According to WC, AlAu3Mn2 (P4mm) has a density of states within about 0.2 eV of the Fermi level of 0.578 states/eV per atom, a spin polarisation near the Fermi level of -47.29 % and a largest spin moment on one atom of 3.837 μB.

According to r²SCAN-L, Ba2MnCrO6 (Fm-3m) (at 10 GPa) has a density of states within about 0.2 eV of the Fermi level of 0.564 states/eV per atom, a spin polarisation near the Fermi level of 99.99 % and a largest spin moment on one atom of 2.499 μB.

At the PBEsol level, Cd6PbSe6SnTe2 (Pm) (on the lattice of SnPbGe6Se6Te2) shows a mean distance to the nearest neighbour of 2.853 Å and a mean distance from the Cd site to its 6 nearest neighbours of 2.855 Å.

At the PBEsol level, BrI2Pt (C2/c) (+1% biaxial strain in the (001) plane) shows an energy relative to the unstrained cell of 0.423 meV/atom and a mean in-plane stress, positive in tension of 0.264 GPa.

According to HSE06, Bi2O6S (Cmce) has a computed smallest direct gap of 2.545 eV and a median energy of the optical transitions of 7.746 eV.

At the SevenNet-0 (machine-learned potential) level, AsCoFe (P-62m) shows a volume of 12.5 Å³ per atom.

According to HSE06, Ca2NiO6Pd (R3) has a computed smallest direct gap of 2.781 eV.

At the PBEsol level, Sn3Mg2SeTe4 (R3m) shows a volume of 28.1 Å³ per atom.

According to LAK, AlCrCu (I4mm) (remark: not the ground state; doubtful) has a density of states within about 0.2 eV of the Fermi level of 0.536 states/eV per atom and a mean Fermi velocity of 3.082 10⁵ m/s.

According to RPA@r²SCAN, AgF3Zn (Pm-3m) has a formation energy of -1.94 eV per atom.

At the r²SCAN+rVV10 level, In4Ga3AlSb8 (P-4m2) shows a computed smallest direct gap of 0.197 eV.

According to PBEsol, O8Ru3W (C2/m) (at 5 GPa) has a lattice constant a of 9.435 Å, a lattice constant b of 5.609 Å, a lattice constant c of 4.709 Å, a density of 8.197 g/cm³, a mean distance to the nearest neighbour of 1.932 Å and a mean distance from the W site to its 6 nearest neighbours of 1.930 Å.

At the WC level, InPtTi (P63/mmc) shows a density of states within about 0.2 eV of the Fermi level of 0.694 states/eV per atom.

According to r2SCAN, C11b AlCr2 (I4/mmm) has a volume of 12.4 Å³ per atom.

According to LDA, CCdCr2 (Cm) (spins up-up-down) (remark: doubtful) has a net magnetic moment of 0.00 μB per atom.

At the rev-vdW-DF2 level, HfS4Se4Sn3 (Pm) shows a computed band gap of 0.00 eV.

According to PET-OMat-S (machine-learned potential), CuLa4Ru3 (Pmm2) has a bulk modulus of 63 GPa.

According to r2SCAN, LuSF (R-3m) (+2.25% shear strain between [0001] and [11-20]) (remark: without LO-TO splitting) has a highest zone-center phonon frequency of 474 cm⁻¹.

According to r2SCAN, CsCuO (I4/mmm) has a volume of 24.5 Å³ per atom. Measurements on CsCuO (Ama2) find a volume of 25.60 Å³/atom (diffraction).

At the PBEsol level, Au4Ge (I4/m) (on the lattice of Au4Sn) shows a density of states within about 0.2 eV of the Fermi level of 0.348 states/eV per atom.

According to r²SCAN+rVV10, Cr2MoSe4Te2 (P3m1) (at 1.5 GPa) (remark: not the ground state; doubtful) has a change in volume of -3.601 %.

According to r²SCAN+rVV10, PbSrNBr (R3m) has a density of 6.707 g/cm³, a mean distance to the nearest neighbour of 2.691 Å, a lattice constant a of 3.798 Å, a lattice constant c of 23.11 Å and a mean distance from the N site to its 6 nearest neighbours of 2.583 Å.

At the LDA level, Zr2PdSi2 (Immm) (at 1.5 GPa) shows a density of states within about 0.2 eV of the Fermi level of 0.641 states/eV per atom.

According to r2SCAN, Al2Cu2SSe3 (P1) has a formation energy of -0.81 eV per atom.

According to MACE-MPA-0 (machine-learned potential), Lu3Pb7 (Cmmm) has a bulk modulus of 46 GPa.

At the r2SCAN level, La2NiO4 (I4/mmm) (+4.5% uniaxial strain along [001]) (remark: not the ground state; doubtful: two programs disagree under PBEsol) shows an energy relative to the unstrained cell of 16.81 meV/atom.

At the LDA (VWN) level, AlMn (Pm-3m) (+2.4% biaxial strain in the (001) plane, other dimensions held) shows a density of states within about 0.2 eV of the Fermi level of 1.093 states/eV per atom, a mean Fermi velocity of 2.525 10⁵ m/s, a spin polarisation near the Fermi level of -80.70 % and a largest spin moment on one atom of 1.844 μB. As measured, unstrained AlMn (τ, P4/mmm) has an ordered moment of 1.94 μB (for Mn).

At the PET-OMAD-S (machine-learned potential) level, C4Ta2TiV (R3m) shows a shear modulus (Hill average) of 172.9 GPa, a Young's modulus (Hill average) of 431.4 GPa, an elastic constant C11 of 508.4 GPa, an elastic constant C12 of 158.4 GPa, an elastic constant C13 of 192.2 GPa and an elastic constant C33 of 462.4 GPa.

According to PET-OMAD-S (machine-learned potential), Sc2RuAu (Pm-3m) has a transverse speed of sound in a polycrystal of 2.278 km/s and an elastic Debye temperature of 294.5 K.

According to PBEsol, MgZrIrCo (P-43m) has a formation energy of -0.45 eV per atom.

According to HSE06, Al8AsN4P3 (Cm) (+0.75% uniaxial strain along [010]) has a longest distance from N to its first shell of neighbours of 2.036 Å and a mean transverse strain of -0.121 %.

At the MS0 level, Ge7SiC8 (R3m) shows a density of states within about 0.4 eV of the Fermi level of 0.147 states/eV per atom.